First-principles data

When Ta [Im-3m] is calculated with DFT-PBE, the elastic constant C44 is 76.36 GPa, the Poisson's ratio (Hill average) is 0.350, the longitudinal speed of sound in a polycrystal is 4.153 km/s, the transverse speed of sound in a polycrystal is 1.994 km/s and the elastic Debye temperature is 253.4 K. Experiment gives Ta (Im-3m) a C44 of 83 GPa (single crystal), a Poisson's ratio of 0.35 (bcc, soft annealed), a longitudinal speed of sound of 4.16 km/s (300 K, Hill average of single-crystal elastic constants), a transverse speed of sound of 2036 m/s (293 K) and a Debye temperature of 240 K (bcc). We ran PET-OMat-S+D3(BJ) (machine-learned potential) on ordered CdS0.25Se0.25Te0.5 [R3m, #160] and found that its elastic constant C44 is 11.45 GPa. When Mg3SSeTe [P3m1] is calculated with PET-OMat-S (machine-learned potential), the elastic constant C44 is 12.20 GPa, the Poisson's ratio (Hill average) is 0.344, the longitudinal speed of sound in a polycrystal is 4.466 km/s, the transverse speed of sound in a polycrystal is 2.178 km/s and the elastic Debye temperature is 240.1 K. We ran MACE-MPA-0 (machine-learned potential) on TiAlO3 [R3c, #161] and found that its elastic constant C44 is 74.80 GPa, its highest zone-centre vibration of the computed cell is 678.2 cm⁻¹, its Poisson's ratio (Hill average) is 0.319, its longitudinal speed of sound in a polycrystal is 8.488 km/s, its transverse speed of sound in a polycrystal is 4.375 km/s and its elastic Debye temperature is 685.8 K. We ran PET-MAD-S 1.6 (machine-learned potential) on HfSiC2 [P3m1, #156] and found that its elastic constant C44 is 50.03 GPa and its Poisson's ratio (Hill average) is 0.290. When PtNi2Cu [P-6m2, #187] is calculated with PET-OMat-S (machine-learned potential), the elastic constant C44 is 53.18 GPa, the Poisson's ratio (Hill average) is 0.333, the longitudinal speed of sound in a polycrystal is 4.832 km/s, the transverse speed of sound in a polycrystal is 2.417 km/s and the elastic Debye temperature is 347.4 K. We ran PET-OMAD-S (machine-learned potential) on NbV4Si3 [I4/mcm] and found that its elastic constant C44 is 78.02 GPa, its Poisson's ratio (Hill average) is 0.265, its longitudinal speed of sound in a polycrystal is 7.391 km/s, its transverse speed of sound in a polycrystal is 4.177 km/s and its elastic Debye temperature is 582.2 K. We ran SevenNet-l3i5 (machine-learned potential) on TiGeC2 [P3m1, #156] and found that its elastic constant C44 is 41.66 GPa, its Poisson's ratio (Hill average) is 0.349, its longitudinal speed of sound in a polycrystal is 7.328 km/s, its transverse speed of sound in a polycrystal is 3.526 km/s and its elastic Debye temperature is 504.8 K. When ZrWTaC3 [P3m1, #156] is calculated with PET-OMAD-S (machine-learned potential), the elastic constant C44 is 210.6 GPa, the Poisson's ratio (Hill average) is 0.266, the longitudinal speed of sound in a polycrystal is 6.477 km/s, the transverse speed of sound in a polycrystal is 3.655 km/s and the elastic Debye temperature is 541.3 K. We ran PET-OMat-S (machine-learned potential) on Nb4CrCN4 [R3m] and found that its elastic constant C44 is 142.5 GPa, its Poisson's ratio (Hill average) is 0.288, its longitudinal speed of sound in a polycrystal is 7.224 km/s, its transverse speed of sound in a polycrystal is 3.942 km/s and its elastic Debye temperature is 593.8 K. We ran PET-OMat-S (machine-learned potential) on Ni2Mo [P6_3/mmc, #194] and found that its elastic constant C44 is 96.87 GPa, its Poisson's ratio (Hill average) is 0.304, its longitudinal speed of sound in a polycrystal is 6.183 km/s, its transverse speed of sound in a polycrystal is 3.283 km/s and its elastic Debye temperature is 474.9 K. When Ba2SrTi3O9 [P-3m1, #164] is calculated with rigid-ion Morse (force field), the elastic constant C44 is 76.98 GPa, the Poisson's ratio (Hill average) is 0.270, the longitudinal speed of sound in a polycrystal is 7.044 km/s, the transverse speed of sound in a polycrystal is 3.956 km/s and the elastic Debye temperature is 563.6 K. When InGaAlAs3 [P3m1, #156] is calculated with PET-OMat-S (machine-learned potential), the elastic constant C44 is 28.56 GPa, the Poisson's ratio (Hill average) is 0.262, the Vickers hardness (empirical estimate) is 4.858 GPa, the longitudinal speed of sound in a polycrystal is 4.597 km/s, the transverse speed of sound in a polycrystal is 2.612 km/s and the elastic Debye temperature is 293.3 K. We ran PET-OMAD-S (machine-learned potential) on Ga4PN2Sb [I-42m, #121] and found that its elastic constant C44 is 55.66 GPa, its Poisson's ratio (Hill average) is 0.281, its Vickers hardness (empirical estimate) is 7.606 GPa, its longitudinal speed of sound in a polycrystal is 5.416 km/s, its transverse speed of sound in a polycrystal is 2.989 km/s and its elastic Debye temperature is 386.2 K. When SnMoS4 [P-6m2, #187] is calculated with vdW-DF-C09, the elastic constant C44 is 9.03 GPa. When EuPbTe2 [R-3m, #166] is calculated with SevenNet-0 (machine-learned potential), the elastic constant C44 is 28.26 GPa. We ran MACE-MPA-0 (machine-learned potential) on V3Co2NiSi3 [P3m1, #156] and found that its elastic constant C44 is 55.54 GPa, its Poisson's ratio (Hill average) is 0.334, its longitudinal speed of sound in a polycrystal is 6.120 km/s, its transverse speed of sound in a polycrystal is 3.057 km/s and its elastic Debye temperature is 427.3 K. We ran PET-OMat-S+D3(BJ) (machine-learned potential) on In2PAs [P3m1] and found that its elastic constant C44 is 23.07 GPa, its Poisson's ratio (Hill average) is 0.295, its Vickers hardness (empirical estimate) is 4.139 GPa, its longitudinal speed of sound in a polycrystal is 4.276 km/s, its transverse speed of sound in a polycrystal is 2.307 km/s and its elastic Debye temperature is 255.4 K. When Sr2H2ClBr [P4mm, #99] is calculated with PET-OMAD-S (machine-learned potential), the elastic constant C44 is 24.96 GPa, the Poisson's ratio (Hill average) is 0.261, the longitudinal speed of sound in a polycrystal is 4.005 km/s, the transverse speed of sound in a polycrystal is 2.276 km/s and the elastic Debye temperature is 278.1 K. We ran bond-order (force field) on Cd5SeTe4 [R3m] and found that its elastic constant C44 is 15.43 GPa, its Poisson's ratio (Hill average) is 0.313, its longitudinal speed of sound in a polycrystal is 3.247 km/s, its transverse speed of sound in a polycrystal is 1.694 km/s and its elastic Debye temperature is 176.5 K. We ran DFT-PBEsol on InGaAsBi [R3m, #160] (lattice fixed to that of InGaAsSb) and found that its elastic constant C44 is 19.18 GPa, its Poisson's ratio (Hill average) is 0.335, its longitudinal speed of sound in a polycrystal is 3.632 km/s, its transverse speed of sound in a polycrystal is 1.809 km/s and its elastic Debye temperature is 198.2 K. We ran DFT-PBE on B2 YZn [Pm-3m, #221] and found that its elastic constant C44 is 43.28 GPa, its Drude plasma energy (mean over directions) is 4.154 eV, its resistivity times mean free path, ρλ (mean over directions) is 10.77 10⁻¹⁶ Ω m², its Poisson's ratio (Hill average) is 0.268, its longitudinal speed of sound in a polycrystal is 4.317 km/s and its transverse speed of sound in a polycrystal is 2.429 km/s. In the lab, YZn (Pm-3m) shows a C44 of 47.3 GPa (single crystal, single-crystal measurement). We ran SevenNet-l3i5 (machine-learned potential) on MgMn2Te3 [P-3m1] and found that its elastic constant C44 is 12.86 GPa, its Poisson's ratio (Hill average) is 0.337, its longitudinal speed of sound in a polycrystal is 3.207 km/s, its transverse speed of sound in a polycrystal is 1.590 km/s and its elastic Debye temperature is 181.2 K. When CuZnO2 [P3m1] is calculated with SevenNet-0 (machine-learned potential), the elastic constant C44 is 20.50 GPa, the Poisson's ratio (Hill average) is 0.408, the longitudinal speed of sound in a polycrystal is 5.338 km/s, the transverse speed of sound in a polycrystal is 2.102 km/s and the elastic Debye temperature is 309.6 K.